DFT results

compound; space group; case; functional; remark; highest optical phonon frequency at Γ [cm-1]; experiment
SnGe6Pb; #160; -; r2SCAN; without LO-TO splitting; 264; -
CuGa3Bi2Te2; #115; -; PBEsol; without LO-TO splitting; 207; -
ordered AuAlSe1.5Te0.5; #5; under 6 GPa pressure; r2SCAN; without LO-TO splitting; 392; -
Sc4Ga3N7; #166; -; PBEsol; without LO-TO splitting; 676; -
Ag6AsPS8; #6; ε_[100] = -0.8%, uniaxial; CHGNet 0.3.0 (machine-learned potential); without LO-TO splitting; 374; -
3R-CuAlO2; -; (10-10) biaxial strain, ε = +1%; PBEsol; without LO-TO splitting; 734; unstrained CuAlO2 (rhombohedral delafossite, R-3m): highest zone-centre phonon = 767.2 cm⁻¹ (Raman spectroscopy)
Rh2AgZn3; Cmmm; -; HSE06; without LO-TO splitting; 225; -
GeBiTe2Se; #5; (001) biaxial strain, ε = +0.5%; rVV10; without LO-TO splitting; 272; -
MgHf3N4; #221; -; PET-MAD-S 1.6 (machine-learned potential); without LO-TO splitting; 520; -
KHS; #11; -; PET-MAD-S 1.6+D3(BJ) (machine-learned potential); without LO-TO splitting; 2621; -
HfO2; Pca21; +1% biaxial strain in the (100) plane; PBEsol; without LO-TO splitting; 713; unstrained HfO2 (P21/c): highest zone-centre phonon = 773 cm⁻¹ (Raman scattering)
ScLiO2; #194; -; PBEsol+U; without LO-TO splitting; 915; -
CuInGeS4; I-4; -; PBEsol; without LO-TO splitting; 375; -
LaAlTa2O8; #10; -; MACE-MPA-0 (machine-learned potential); without LO-TO splitting; 779; -
YSc3O8; #8; -; r2SCAN; without LO-TO splitting; 951; -
Cs5H4F; #166; -; SevenNet-l3i5 (machine-learned potential); without LO-TO splitting; 551; -
ordered Ba0.375Sr0.625Pb2; #6; -; PET-MAD-S 1.6 (machine-learned potential); without LO-TO splitting; 118; -
SiGe4C; P3m1; -; LDA; without LO-TO splitting; 652; -
MgLa2InN; #123; -; AM05; without LO-TO splitting; 372; -
SrGeCl; #166; -; PET-MAD-S 1.6 (machine-learned potential); without LO-TO splitting; 225; -
Ga3P2As; #44; -; r2SCAN; without LO-TO splitting; 377; -
Al4CO4; #36; (001) biaxial strain, ε = +0.5%; r2SCAN+D3(BJ)-ATM; without LO-TO splitting; 919; -
MoCo2B2; #139; -; PBEsol; without LO-TO splitting; 714; -
Zn5Al2S8; I-4m2; -; PET-OMat-S (machine-learned potential); without LO-TO splitting; 469; -